Simulation summary

| crystal | space group | case | functional | remark | result | expt. |
|---|---|---|---|---|---|---|
| CuCo4Ni3 | P-4m2 | - | PET-OMat-S (machine-learned potential) | - | Voigt–Reuss–Hill shear modulus 86.61 GPa; VRH-averaged elastic modulus E 223.9 GPa; elastic stiffness constant C<sub>11</sub> 245.3 GPa; elastic stiffness constant C<sub>12</sub> 138.1 GPa; elastic stiffness constant C<sub>13</sub> 151.3 GPa; elastic stiffness constant C<sub>33</sub> 246.2 GPa | - |
| orthorhombic YTaO<sub>4</sub> (yttrium tantalum oxide) | Cmmm, orthorhombic | - | DFT (PBE) | - | Voigt–Reuss–Hill shear modulus 78.53 GPa; VRH-averaged elastic modulus E 204.4 GPa; isotropic Poisson ratio (VRH) 0.302; longitudinal wave speed c<sub>L</sub> in a polycrystal 6.364 km s⁻¹; isotropic aggregate V<sub>S</sub> 3.391 km s⁻¹ | YTaO4 (P2/c): Young's modulus = 182 GPa (film, nanoindentation) |
| monoclinic NaAg<sub>4</sub>Br<sub>5</sub> (sodium silver bromide) | C2/m, monoclinic | - | MACE-MPA-0 (machine-learned potential) | - | Voigt–Reuss–Hill shear modulus 8.79 GPa; VRH-averaged elastic modulus E 24.29 GPa | - |
| hexagonal AlBNAs | P-6m2, hexagonal | - | PBE+D3(BJ) | doubtful | Voigt–Reuss–Hill shear modulus 48.95 GPa; VRH-averaged elastic modulus E 122.1 GPa; elastic stiffness constant C<sub>11</sub> 412.6 GPa; elastic stiffness constant C<sub>12</sub> 151.1 GPa; elastic stiffness constant C<sub>13</sub> 2.78 GPa; elastic stiffness constant C<sub>33</sub> 33.47 GPa | - |
| tetragonal LaB<sub>12</sub>Pb | P4/mmm, tetragonal | - | MACE-MPA-0 (machine-learned potential) | - | Voigt–Reuss–Hill shear modulus 91.86 GPa; VRH-averaged elastic modulus E 236.2 GPa; elastic stiffness constant C<sub>11</sub> 372.1 GPa; elastic stiffness constant C<sub>12</sub> 89.42 GPa; elastic stiffness constant C<sub>13</sub> 87.86 GPa; elastic stiffness constant C<sub>33</sub> 380.4 GPa | - |
| hexagonal InGaSeTe | P-6m2, hexagonal | - | PBE+D3(BJ) | - | Voigt–Reuss–Hill shear modulus 15.72 GPa; VRH-averaged elastic modulus E 39.54 GPa; elastic stiffness constant C<sub>11</sub> 67.74 GPa; elastic stiffness constant C<sub>12</sub> 19.92 GPa; elastic stiffness constant C<sub>13</sub> 11.12 GPa | - |
| trigonal TaSi<sub>2</sub>C<sub>3</sub> | P3m1, trigonal | - | SevenNet-0 (machine-learned potential) | - | Voigt–Reuss–Hill shear modulus 80.69 GPa; VRH-averaged elastic modulus E 214.2 GPa; elastic stiffness constant C<sub>11</sub> 331.6 GPa; elastic stiffness constant C<sub>12</sub> 143.9 GPa; elastic stiffness constant C<sub>13</sub> 132.4 GPa; elastic stiffness constant C<sub>33</sub> 382.2 GPa | - |
| wurtzite GaN | P63mc | - | PET-MAD-S 1.6 (machine-learned potential) | - | Voigt–Reuss–Hill shear modulus 109.5 GPa; VRH-averaged elastic modulus E 275.1 GPa; elastic stiffness constant C<sub>11</sub> 348.1 GPa; elastic stiffness constant C<sub>12</sub> 126.2 GPa; elastic stiffness constant C<sub>13</sub> 91.94 GPa; elastic stiffness constant C<sub>33</sub> 381.6 GPa | shear modulus = 123 GPa (isotropic average of measured elastic constants), Young's modulus = 323 GPa (single crystal, 298 K), C11 = 390 GPa (wurtzite, single crystal, bulk), C12 = 145 GPa (single crystal, 300 K), C13 = 110 GPa (wurtzite, 298 K), C33 = 398 GPa (single crystal, 300 K) |
| alpha-Sn | Fd-3m | - | DFT (PBEsol) | - | Voigt–Reuss–Hill shear modulus 22.51 GPa; VRH-averaged elastic modulus E 57.40 GPa; elastic stiffness constant C<sub>11</sub> 63.57 GPa; elastic stiffness constant C<sub>12</sub> 32.08 GPa; elastic stiffness constant C<sub>44</sub> 28.59 GPa; isotropic Poisson ratio (VRH) 0.275 | C11 = 69.1 GPa (α (diamond cubic)), C12 = 29.3 GPa (gray tin, 300 K), C44 = 36 GPa (gray tin (α), single crystal); Sn (I41/amd): Young's modulus = 44.3 GPa (298 K); Sn (tetragonal, I41/amd): Poisson's ratio = 0.33 (298 K); Sn (β, I41/amd): shear modulus = 18.4 GPa (293 K) |
| tetragonal SrPbTi<sub>2</sub>O<sub>6</sub> (strontium lead titanium oxide) | P4/mmm, tetragonal | fixed SrCaTi<sub>2</sub>O<sub>6</sub> cell | DFT (PBEsol) | - | Voigt–Reuss–Hill shear modulus 117.7 GPa; VRH-averaged elastic modulus E 298.5 GPa; elastic stiffness constant C<sub>11</sub> 381.2 GPa; elastic stiffness constant C<sub>12</sub> 130.3 GPa; elastic stiffness constant C<sub>13</sub> 131.3 GPa | - |
| trigonal Ta<sub>3</sub>Nb<sub>5</sub>N<sub>8</sub> (tantalum niobium nitride) | P3m1, trigonal | - | MACE-MPA-0 (machine-learned potential) | - | Voigt–Reuss–Hill shear modulus 173.4 GPa; VRH-averaged elastic modulus E 455.3 GPa; elastic stiffness constant C<sub>11</sub> 665.1 GPa; elastic stiffness constant C<sub>12</sub> 279.1 GPa; elastic stiffness constant C<sub>13</sub> 242.8 GPa; elastic stiffness constant C<sub>33</sub> 791.2 GPa | - |
| trigonal HfPtS<sub>4</sub> (hafnium platinum sulfide) | P3m1, trigonal | fixed HfSnS<sub>4</sub> cell | PET-OMat-S+D3(BJ) (machine-learned potential) | - | Voigt–Reuss–Hill shear modulus 18.88 GPa; VRH-averaged elastic modulus E 45.10 GPa; elastic stiffness constant C<sub>11</sub> 131.3 GPa; elastic stiffness constant C<sub>12</sub> 28.51 GPa; elastic stiffness constant C<sub>13</sub> 1.91 GPa; elastic stiffness constant C<sub>33</sub> 12.69 GPa | - |
| cubic ZrS<sub>2</sub> (zirconium sulfide) | Fm-3m, cubic | - | PET-OMat-S (machine-learned potential) | - | Voigt–Reuss–Hill shear modulus 26.74 GPa; VRH-averaged elastic modulus E 73.93 GPa; elastic stiffness constant C<sub>11</sub> 233.2 GPa; elastic stiffness constant C<sub>12</sub> 40.32 GPa; elastic stiffness constant C<sub>44</sub> 6.81 GPa | - |
| trigonal ScGe<sub>2</sub>SbTe<sub>5</sub> | P3m1, trigonal | - | rVV10 | - | Voigt–Reuss–Hill shear modulus 21.69 GPa; VRH-averaged elastic modulus E 55.41 GPa; elastic stiffness constant C<sub>11</sub> 77.30 GPa; elastic stiffness constant C<sub>12</sub> 22.44 GPa; elastic stiffness constant C<sub>13</sub> 27.13 GPa | - |
| Heusler MnNi<sub>2</sub>Sb | - | - | MACE-MPA-0 (machine-learned potential) | - | Voigt–Reuss–Hill shear modulus 27.04 GPa; VRH-averaged elastic modulus E 75.94 GPa; elastic stiffness constant C<sub>11</sub> 140.6 GPa; elastic stiffness constant C<sub>12</sub> 128.1 GPa; elastic stiffness constant C<sub>44</sub> 63.38 GPa; isotropic Poisson ratio (VRH) 0.404 | - |
| cubic ScZn<sub>3</sub>B (scandium zinc boride) | Pm-3m, cubic | - | PET-MAD-S 1.6 (machine-learned potential) | - | Voigt–Reuss–Hill shear modulus 7.21 GPa; VRH-averaged elastic modulus E 21.07 GPa; elastic stiffness constant C<sub>11</sub> 98.50 GPa; elastic stiffness constant C<sub>12</sub> 87.83 GPa; elastic stiffness constant C<sub>44</sub> 8.81 GPa; isotropic Poisson ratio (VRH) 0.462 | - |
| CuZnSTe | R3m | - | MACE-MPA-0 (machine-learned potential) | - | Voigt–Reuss–Hill shear modulus 14.86 GPa; VRH-averaged elastic modulus E 40.73 GPa; elastic stiffness constant C<sub>11</sub> 74.05 GPa; elastic stiffness constant C<sub>12</sub> 40.83 GPa; elastic stiffness constant C<sub>13</sub> 37.16 GPa; elastic stiffness constant C<sub>33</sub> 93.07 GPa | - |
| tetragonal HfZrN<sub>2</sub> (hafnium zirconium nitride) | P4/mmm, tetragonal | fixed HfTiN<sub>2</sub> cell | MACE-MPA-0 (machine-learned potential) | - | Voigt–Reuss–Hill shear modulus 175.2 GPa; VRH-averaged elastic modulus E 464.2 GPa; elastic stiffness constant C<sub>11</sub> 651.1 GPa; elastic stiffness constant C<sub>12</sub> 412.1 GPa; elastic stiffness constant C<sub>13</sub> 246.3 GPa; elastic stiffness constant C<sub>33</sub> 857.3 GPa | - |
| trigonal InGa<sub>3</sub>Te<sub>4</sub> (indium gallium telluride) | P3m1, trigonal | - | PBE+D3(BJ) | - | Voigt–Reuss–Hill shear modulus 16.88 GPa; VRH-averaged elastic modulus E 41.64 GPa; elastic stiffness constant C<sub>11</sub> 66.14 GPa; elastic stiffness constant C<sub>12</sub> 19.38 GPa; elastic stiffness constant C<sub>13</sub> 11.62 GPa | - |
| cubic intermetallic Ti<sub>3</sub>Al | Fm-3m, cubic | - | MACE-MPA-0 (machine-learned potential) | - | Voigt–Reuss–Hill shear modulus 35.09 GPa; VRH-averaged elastic modulus E 95.94 GPa; elastic stiffness constant C<sub>11</sub> 134.8 GPa; elastic stiffness constant C<sub>12</sub> 113.2 GPa; elastic stiffness constant C<sub>44</sub> 73.04 GPa; isotropic Poisson ratio (VRH) 0.367 | Ti3Al (DO_19, P63/mmc): Young's modulus = 140 GPa (298 K); Ti3Al (P63/mmc): shear modulus = 59 GPa, Poisson's ratio = 0.31 (polycrystal, 298 K) |
| tetragonal intermetallic CuCo<sub>2</sub>Pd | P4mm, tetragonal | - | SevenNet-0 (machine-learned potential) | - | Voigt–Reuss–Hill shear modulus 52.14 GPa; VRH-averaged elastic modulus E 139.9 GPa; elastic stiffness constant C<sub>11</sub> 248.3 GPa; elastic stiffness constant C<sub>12</sub> 76.26 GPa; elastic stiffness constant C<sub>13</sub> 133.3 GPa; elastic stiffness constant C<sub>33</sub> 154.0 GPa | - |
| Ni3Pd | P-6m2 | - | EAM (force field) | - | Voigt–Reuss–Hill shear modulus 54.99 GPa; VRH-averaged elastic modulus E 146.0 GPa; elastic stiffness constant C<sub>11</sub> 240.2 GPa; elastic stiffness constant C<sub>12</sub> 124.6 GPa; elastic stiffness constant C<sub>13</sub> 79.19 GPa; elastic stiffness constant C<sub>33</sub> 228.0 GPa | - |
| Zn2AsBr | No. 156 | - | DFT-LDA | - | Voigt–Reuss–Hill shear modulus 12.05 GPa; VRH-averaged elastic modulus E 32.96 GPa; elastic stiffness constant C<sub>11</sub> 83.18 GPa; elastic stiffness constant C<sub>12</sub> 59.80 GPa; elastic stiffness constant C<sub>13</sub> 14.50 GPa; elastic stiffness constant C<sub>33</sub> 56.27 GPa | - |
| zinc-blende GaSb | F-43m | - | DFT (PBE) | - | Voigt–Reuss–Hill shear modulus 28.78 GPa; VRH-averaged elastic modulus E 70.83 GPa | shear modulus = 34.2 GPa (isotropic average of measured elastic constants), Young's modulus = 88 GPa (zincblende, isotropic polycrystal average) |
| tetragonal SnP | - | - | PET-MAD-S 1.6 (machine-learned potential) | - | Voigt–Reuss–Hill shear modulus 37.63 GPa; VRH-averaged elastic modulus E 94.69 GPa; total-energy difference E − E_P-3m1 -10.82 meV atom⁻¹; isotropic Poisson ratio (VRH) 0.258; longitudinal wave speed c<sub>L</sub> in a polycrystal 4.558 km s⁻¹; isotropic aggregate V<sub>S</sub> 2.602 km s⁻¹ | - |
| wurtzite BeO | P6<sub>3</sub>mc, hexagonal | - | MACE-MPA-0 (machine-learned potential) | - | Voigt–Reuss–Hill shear modulus 123.4 GPa; VRH-averaged elastic modulus E 303.4 GPa; elastic stiffness constant C<sub>11</sub> 379.2 GPa; elastic stiffness constant C<sub>12</sub> 119.1 GPa; elastic stiffness constant C<sub>13</sub> 73.12 GPa; elastic stiffness constant C<sub>33</sub> 393.4 GPa | shear modulus = 161.8 GPa (bromellite, ultrasonic), Young's modulus = 300 GPa (ceramic of density 2.80), C11 = 470 GPa (bromellite), C12 = 126.5 GPa (wurtzite, 298 K, ultrasonic), C13 = 88.48 GPa (wurtzite, single crystal, 298 K, adiabatic), C33 = 491.6 GPa (bromellite, single crystal) |
| Sc2Se2Te | R3m | - | DFT-LDA | - | Voigt–Reuss–Hill shear modulus 23.76 GPa; VRH-averaged elastic modulus E 58.54 GPa; elastic stiffness constant C<sub>11</sub> 96.22 GPa; elastic stiffness constant C<sub>12</sub> 21.21 GPa; elastic stiffness constant C<sub>13</sub> 13.88 GPa; elastic stiffness constant C<sub>33</sub> 52.81 GPa | - |
| monoclinic intermetallic PtPdHg<sub>2</sub> | C2/m, monoclinic | - | PET-OMAD-S (machine-learned potential) | - | Voigt–Reuss–Hill shear modulus 31.96 GPa; VRH-averaged elastic modulus E 89.14 GPa; isotropic Poisson ratio (VRH) 0.395; longitudinal wave speed c<sub>L</sub> in a polycrystal 3.307 km s⁻¹; isotropic aggregate V<sub>S</sub> 1.380 km s⁻¹; elastic-constant Debye temperature T<sub>D</sub> 179.4 K | - |
| monoclinic Li<sub>3</sub>Cu<sub>2</sub>SbO<sub>6</sub> | C2/m, monoclinic | - | PET-OMat-S (machine-learned potential) | - | Voigt–Reuss–Hill shear modulus 47.45 GPa; VRH-averaged elastic modulus E 120.8 GPa; isotropic Poisson ratio (VRH) 0.274; longitudinal wave speed c<sub>L</sub> in a polycrystal 5.504 km s⁻¹; isotropic aggregate V<sub>S</sub> 3.072 km s⁻¹; elastic-constant Debye temperature T<sub>D</sub> 471.6 K | - |
| hexagonal LaAs (lanthanum arsenide) | P6<sub>3</sub>/mmc, hexagonal | initial structure: wurtzite | MACE-MPA-0 (machine-learned potential) | - | Voigt–Reuss–Hill shear modulus 17.32 GPa; VRH-averaged elastic modulus E 47.16 GPa; energy difference ΔE vs. the rock salt (B1) structure 212.5 meV atom⁻¹ | - |
| trigonal Cu<sub>2</sub>InGaO<sub>4</sub> (copper indium gallium oxide) | P-3m1, trigonal | - | RPBE | - | Voigt–Reuss–Hill shear modulus 36.31 GPa; VRH-averaged elastic modulus E 98.66 GPa; elastic stiffness constant C<sub>11</sub> 156.7 GPa; elastic stiffness constant C<sub>12</sub> 70.33 GPa; elastic stiffness constant C<sub>13</sub> 79.46 GPa | - |
| trigonal Sn<sub>3</sub>Pb<sub>2</sub>Si (tin lead silicide) | P3m1, trigonal | - | MACE-MPA-0 (machine-learned potential) | - | Voigt–Reuss–Hill shear modulus 10.61 GPa; VRH-averaged elastic modulus E 28.99 GPa; elastic stiffness constant C<sub>11</sub> 52.24 GPa; elastic stiffness constant C<sub>12</sub> 29.12 GPa; elastic stiffness constant C<sub>13</sub> 26.83 GPa; elastic stiffness constant C<sub>33</sub> 54.51 GPa | - |